We ran DFT-r2SCAN on NaSiH3 (space group Pnma) and found that its compression modulus is 17 GPa.
We ran DFT-r2SCAN on YPO4 (space group I41/a) and found that its compression modulus is 171 GPa. In the lab, YPO4 (zircon, I41/amd) shows a bulk modulus of 149 GPa (300 K, synchrotron powder XRD).
When Heusler Ru2TiSn (space group Fm-3m) is calculated with DFT-r2SCAN, the compression modulus is 225 GPa.
We ran DFT-r2SCAN on CdTe and found that its compression modulus is 40 GPa. Experiment gives it a bulk modulus of 42 GPa (zincblende).
We ran r2SCAN+rVV10 on ordered K1.5Li0.5Ti2O5 (space group Cmcm) and found that its compression modulus is 92 GPa.
When NaLaO2 (space group I41/amd) is calculated with DFT-r2SCAN, the compression modulus is 87 GPa.
We ran DFT-r2SCAN on Be3ScO3(BO3) (space group R3) and found that its compression modulus is 153 GPa.
When NaZrO(AsO4) (space group C2/c) is calculated with r2SCAN+rVV10, the compression modulus is 76 GPa.
When LiTaPd2 (space group C2/m) is calculated with DFT-r2SCAN, the compression modulus is 77 GPa.
When AuScO2 (space group P63/mmc) is calculated with DFT-r2SCAN, the compression modulus is 150 GPa.
We ran DFT-PBE on LaRh3 (space group R-3m) and found that its compression modulus is 146 GPa.
We ran DFT-PBE on Ti2SF (space group P-6m2) and found that its compression modulus is 102 GPa.
We ran DFT-r2SCAN on MnRuAs (space group P-62m) and found that its compression modulus is 172 GPa.
When ScRhB4 (space group Cmmm) is calculated with DFT-PBE, the compression modulus is 227 GPa.
We ran DFT-r2SCAN on EuNiIn2 (space group Cmcm) and found that its compression modulus is 60 GPa.
We ran DFT-r2SCAN on Yb3CdIn2 (space group P-3m1) and found that its compression modulus is 46 GPa.
When ordered K0.5Na0.5Ru2As2 (space group P4/mmm) is calculated with DFT-r2SCAN, the compression modulus is 63 GPa.
When Ti3WC4 (space group Pm-3m) is calculated with DFT-r2SCAN, the compression modulus is 302 GPa.
When HfNiIr2 (space group P4/mmm) is calculated with DFT-r2SCAN, the compression modulus is 263 GPa.
We ran DFT-r2SCAN on GdNi2B2C (space group I4/mmm) and found that its compression modulus is 190 GPa.
When Nowotny–Juza LiZnAs is calculated with r2SCAN+rVV10, the compression modulus is 63 GPa.
We ran r2SCAN+rVV10 on Sc2ZrC2Cl2 (space group R-3m) and found that its compression modulus is 67 GPa.
We ran DFT-r2SCAN on BaO (space group P-6m2) and found that its compression modulus is 74 GPa. In the lab, BaO (rock salt, Fm-3m) shows a bulk modulus of 72 GPa (280 K, adiabatic, Hill average of single-crystal constants, ultrasonic pulse).
When Ni8Zn5Sn3 (space group Pm-3m) is calculated with DFT-r2SCAN, the compression modulus is 159 GPa.
When Zr3Cd (space group P63/mmc) is calculated with DFT-r2SCAN, the compression modulus is 94 GPa.
When VWB (space group Cmcm) is calculated with DFT-PBE, the compression modulus is 285 GPa.
We ran r2SCAN+rVV10 on KF (space group Cmmm) (non-spin-polarized) and found that its compression modulus is 22 GPa. In experiments on KF (Fm-3m), the bulk modulus is 30.5 GPa.
When CsCu3O4 (space group P4/mmm) is calculated with r2SCAN+rVV10, the compression modulus is 55 GPa.
When NaMnCrO4 (space group P21/m) is calculated with r2SCAN+rVV10, the compression modulus is 94 GPa.
When V7S8 (space group P-3m1) is calculated with DFT-PBE, the compression modulus is 87 GPa.
We ran DFT-r2SCAN on RhTl2 (space group I4/mcm) and found that its compression modulus is 74 GPa.
We ran DFT-PBE on NaAlH4 (space group I41/a) and found that its compression modulus is 19 GPa.